Simulation summary

compound & space group & system & functional & remark & result & experiment \\
\hline
VGeO$_{4}$ & Cmmm & (100) surface plane, 12.7 Å thick film & PBEsol & - & density of electronic states g(E) within roughly 0.2 eV on either side of the Fermi level 0.259 states/eV per atom; maximum local spin moment 0.720 Bohr magnetons & - \\
iron & Fm-3m & - & vdW-DF-cx & doubtful & mean atomic volume 10.0 A^3/atom & volume = 11.58 Å³/atom (diffraction) \\